Simulation summary

We ran SCAN on polydymite (Ni3S4) and found that its calculated band-gap energy is 0.0 eV.

We ran HSE06@PBE on orthorhombic ordered W0.5Mo0.5O3 [Cmm2] (+3% uniaxial strain along [001], other dimensions held) and found that its calculated band-gap energy is 2.6 eV.

We ran LAK on YScInN3 [I4mm] and found that its calculated band-gap energy is 1.3 eV.

When tetragonal Mn3Ru3Sn2 [P4mm] (on the lattice of Mn3Co3Sn2) is calculated with r²SCAN, the calculated band-gap energy is 0.0 eV.

Experiment gives C (Fd-3m) a band gap of 5.47 eV (diamond II). We ran HSE06@PBE on C [Fd-3m] and found that its calculated band-gap energy is 5.2 eV.

Experiment gives Ag2BiO3 (Pnn2) an optical gap of 1.25 eV (roughly, at an unstated temperature, by spectroscopic ellipsometry, on a polycrystal). When monoclinic Ag2BiO3 [Pc] (+1.12% shear strain between [100] and [010]) is calculated with HSE03, the calculated band-gap energy is 1.4 eV.

Experimentally, unstrained AgCl (Fm-3m) has a band gap of 3.25 eV. When rock-salt AgCl (+2.4% biaxial strain in the (111) plane, other dimensions held) is calculated with B3LYP, the calculated band-gap energy is 2.7 eV.

Measurements on SnSSe (alloy, P-3m1) find a band gap of 1.59 eV (nanostructure, diffuse reflectance). We ran PBE+D3(BJ) on Janus SnSSe [P3m1] and found that its calculated band-gap energy is 0.7 eV.

When NbWMo5 [Fmm2] (+1.6% uniaxial strain along [001]) is calculated with GGA-PBEsol, the calculated band-gap energy is 0.0 eV.

When 1:2 ordered perovskite Ba3MgNb2O9 is calculated with LDA (VWN), the calculated band-gap energy is 2.8 eV.

When FePtNi6 [P4/mmm] (+0.75% uniaxial strain along [001]) is calculated with GGA-PBE, the calculated band-gap energy is 0.0 eV.

As measured, VN (NaCl type, Fm-3m) at ambient pressure has a band gap of 0 eV (a metal, no gap). When VN [P4/nmm] (at 8 GPa) is calculated with r²SCAN, the calculated band-gap energy is 0.0 eV.

We ran DFT-LDA on SiC4 [R3m] (+2% biaxial strain in the (0001) plane) and found that its calculated band-gap energy is 1.1 eV.

When BiSe [P63/mmc] is calculated with PBE+D4, the calculated band-gap energy is 0.0 eV.

We ran HSE06@PBE on cubic BaCl2 [Fm-3m] (+1.5% uniaxial strain along [001]) and found that its calculated band-gap energy is 6.7 eV.

When TiSiC2 [P3m1] (+1% biaxial strain in the (0001) plane) is calculated with GGA-PBE, the calculated band-gap energy is 1.1 eV.